Simulation summary

Calculations on MnCo₂Fe₃ (space group P3̄m1) ((101̄0) biaxial strain, ε∥ = +2%, ε⊥ = 0) with PBEsol (remark: doubtful) yield a spin polarization P close to the Fermi level of 31.88 %.
Calculations on Pd₆FeMn (space group Fm3̄m) ((001) plane strained biaxially by +1.5%) with PBE (remark: doubtful) yield a spin polarization P close to the Fermi level of -26.92 %.
With PBE+D3(BJ), we obtain for VSnS3Se (space group P3m1) (+2.4% shear strain between [11-20] and [1-100]) a spin polarization P close to the Fermi level of 87.97 %, a maximum local spin moment of 1.151 μ_B, an energy relative to the unstrained structure of 1.667 meV/atom and a shear stress component of 1.049 GPa.
Calculations on manganese germanium nitride (space group P3m1) ((0001) plane strained biaxially by -1%) with PBE (remark: not the ground state; doubtful) yield a spin polarization P close to the Fermi level of -46.99 %, a maximum local spin moment of 2.290 μ_B and an energy relative to the unstrained structure of 1.643 meV/atom. In the lab, unstrained MnGeN2 (phase not stated) shows an ordered moment of 4.8 μB (for Mn, 4.2 K).
Calculations on Co₈Si₃Ge (space group Pm) (-3% uniaxial deformation along [010], cell otherwise fixed) with PBEsol yield a spin polarization P close to the Fermi level of -3.97 %, a maximum local spin moment of 0.255 μ_B and an axial stress under uniaxial loading (tensile positive) of -13.51 GPa.
With PBE+D3(BJ), we obtain for nickel phosphorus trisulfide (space group C2/m) (+2.4% [010] uniaxial strain) (remark: not the ground state) a spin polarization P close to the Fermi level of -1.50 %, a maximum local spin moment of 1.192 μ_B, an energy relative to the unstrained structure of 3.924 meV/atom and an axial stress under uniaxial loading (tensile positive) of 2.979 GPa. As measured, unstrained NiPS3 (monoclinic layered honeycomb, C2/m) has an ordered moment of 1.05 μB (for Ni, quoted from earlier experiment).
With PBE, we obtain for Cd₂Co₆CN (space group P4/mmm) a spin polarization P close to the Fermi level of -47.43 % and a maximum local spin moment of 1.140 μ_B.
Calculations on Fe4Co3 (space group R3) (at 10 GPa) with PBE yield a spin polarization P close to the Fermi level of 18.79 %.